DFT results

Ba2NiRhF (R3m, No. 160) by r2SCAN+rVV10 -> magnetization M 0.00 μB per atom
CsTlTeO3 (P21/c) by r2SCAN+rVV10 -> calculated direct band gap 2.58 eV
MgTi4N5 (Immm, No. 71) by r2SCAN, for the best-conducting or the mean polarisation (remark: above a zero of ε1 at 2.04 eV that is too damped to count) -> lowest plasmon energy ħω_p (highest-conductivity or averaged polarization) 11.74 eV
In3Ta3O6(BO3)2 (P-62m, No. 189) by r2SCAN+rVV10 -> theoretical density 6.89 g/cm³, formation energy ΔEcp relative to the most competing phases 137 meV per atom, atomisation energy per atom 6.45 eV per atom
Rb3Au3P2 (R-3m, No. 166) by DFT (r2SCAN) -> high-frequency dielectric constant ε∞ 6.80
Be2HfF8 (I-4, No. 82) by DFT (r2SCAN) -> clamped-ion permittivity ε∞ computed with the r2SCAN functional 2.28
RbAu3Te2 (P-3m1, No. 164) by r2SCAN+rVV10 (remark: without LO-TO splitting) -> highest-frequency Γ mode without LO–TO splitting 204 cm⁻¹
Ta2Se3 (P21/m, No. 11) by r2SCAN, for the best-conducting or the mean polarisation -> lowest plasmon energy ħω_p (highest-conductivity or averaged polarization) 22.00 eV
Au2BeSn (P4/mmm) by DFT (r2SCAN) -> theoretical density 12.34 g/cm³, formation energy ΔEcp relative to the most competing phases 157 meV per atom, atomisation energy per atom 3.45 eV per atom, DOS at EF 0.31 per eV per atom
Rb2PtCl6 (Fm-3m) by r2SCAN+rVV10 -> volume 26.3 Å3/atom [expt.: volume = 26.81 Å³/atom (diffraction)]
LaCrO3 (Pnma, No. 62), transition: Néel by r2SCAN fit to orders -> molecular-field Néel point (fit to ordered spin states) 296 K, Curie-Weiss temperature from energy mapping -335 K, spin-wave bandwidth from exchange constants fitted to magnetic orderings 52 meV, spin-wave speed c from a spin model fitted to the energies of magnetic orderings 18.1 km/s [expt.: Curie-Weiss temperature = -430 K (orthorhombic distorted perovskite, magnetic susceptibility)]
AgNO3 (P21/m, No. 11) by r2SCAN+rVV10 -> formation energy from the elements -0.30 eV per atom [expt.: AgNO3 (Pbca): formation enthalpy = -124.4 kJ/mol (298 K)]
Li2PdPt (R-3m, No. 166) by DFT (r2SCAN) -> phonon-limited resistivity at 300 K along the most conductive direction (r2SCAN) 3.14 μΩ·cm, r2SCAN electrical resistivity anisotropy ratio (max/min) 4.11, resistivity due to phonon scattering at 77 K, calculated with Ziman's formula 0.69 μΩ·cm, temperature coefficient of resistivity (TCR) due to electron-phonon scattering at 300 K, calculated with r2SCAN 0.36 % per K, Drude mean free time of electrons at 300 K from the r2SCAN functional 28.1 fs, r2SCAN plasma frequency 6.44 eV
NbSiO3(PO4) (P21, No. 4) by DFT (r2SCAN) -> magnetization M 0.00 μB per atom
Li7NBr4 (Imm2, No. 44) by r2SCAN+rVV10 -> magnetization M 0.00 μB per atom
Y3ZrC2H4 (P-3m1) by DFT (r2SCAN) -> formation energy from the elements -0.73 eV per atom